vdW-DF run on AlGa3N4 [P-43m], +1.6% biaxial strain in the (001) plane finished: theoretical direct band gap = 1.934 eV [measured: AlGa3N4 (alloy, P63mc): band gap = 3.95 eV (film, 106 nm, 300 K, spectroscopic ellipsometry)]
HSE06 run on CdMgNF [P3m1] finished: theoretical direct band gap = 0.256 eV
HSE06@PBE run on α-GaPO4 [P3121], -1.2% biaxial strain in the (0001) plane finished: theoretical direct band gap = 6.478 eV [measured: unstrained GaPO4 (P3121): band gap = 7.1 eV]
revTPSS run on AlB2N3 [Cmcm], at 8 GPa finished: theoretical direct band gap = 2.891 eV
PBE run on 2H delafossite CuAlO2, at 3 GPa finished: theoretical direct band gap = 2.573 eV
rev-vdW-DF2 run on NbLiO3 [C2/m], +0.8% uniaxial strain along [010] finished: theoretical direct band gap = 3.635 eV [measured: unstrained NbLiO3 (R3c): smallest direct gap = 4.3 eV (single crystal, 298 K, direct transition)]
optB86b-vdW run on 2H-SiC finished: theoretical direct band gap = 3.984 eV [measured: SiC (cubic, F-43m): smallest direct gap = 6.0 eV (300 K)]
PBEsol run on AlH2F [P4/mmm], on the lattice of GaH2F finished: theoretical direct band gap = 3.221 eV
MS2 run on Ge2As2Te5 [P-3m1], -2% biaxial strain in the (0001) plane finished: theoretical direct band gap = 0.426 eV
GW (G0W0 from PBE) run on ScAlO3 [R3c] finished: theoretical direct band gap = 7.472 eV
HSE06@PBE run on KRb2AsF6 [Fm-3m] finished: theoretical direct band gap = 5.979 eV
HSE06 run on vacancy-ordered double perovskite TiK2Cl6 finished: theoretical direct band gap = 3.462 eV
GLLB-SC run on Sn2Mg2S3Se [Cm] finished: theoretical direct band gap = 1.718 eV
GW (G0W0 from PBE) run on ZrHfO4 [P21] finished: theoretical direct band gap = 5.370 eV
r²SCAN run on InScO3 [R-3] finished: theoretical direct band gap = 4.058 eV
HSE06@PBE run on TlGaF4 [I-4m2] finished: theoretical direct band gap = 6.104 eV